Compound; Space group; System; Theory; Result; expt.
TaMo2Si6; I4/mmm; -; r²SCAN; bulk modulus 209 GPa; -
SrMg2As2; P-3m1, No. 164; -; r²SCAN; "density 3.80 g/cm³; cohesive energy 3.35 eV/atom"; -
Cr3Ir4O14; P42/mnm, No. 136; -; r2SCAN+U; bulk modulus 256 GPa; -
Rb3Sn2HO3; P-3m1, No. 164; start: HSE06; G₀W₀@HSE06; "least direct gap by G0W0 from HSE06 3.73 eV; excess of the least direct gap over the band gap by G0W0 from HSE06 0.00 eV"; -
Nd3CoNi2Ga3; P-62m; -; PBE; volume 19 Å³/atom; -
K4Te2(CO3); Pmmn, No. 59; -; HSE06; computed band gap 1.9 eV; -
α-B2O3; -; -; DD-r2SCANH; computed band gap 11.1 eV; band gap = 9.0 eV (α, hexagonal)
α-ZrNCl; Pmmn; -; DD-r2SCANH with spin-orbit coupling; computed band gap 3.6 eV; ZrNCl (R-3m): band gap = 3.0 eV
Pd4Pt3Cu4; C2/m; -; r²SCAN; centre of the filled Cu d states -2.17 eV; -
KHF2; Fmm2; -; r²SCAN; magnetic moment 0.0 μB/atom; -
RbCoO2; I-42d; -; r²SCAN; "mean altermagnetic splitting 0.006 eV; lead of the best altermagnetic order over the best other 132.6 meV per magnetic atom"; -
GdMg4Pt3; Immm, No. 71; -; r²SCAN; "density 9.04 g/cm³; energy above competing phases 62 meV/atom; cohesive energy 4.30 eV/atom; states at Fermi level 0.50 per eV per atom"; -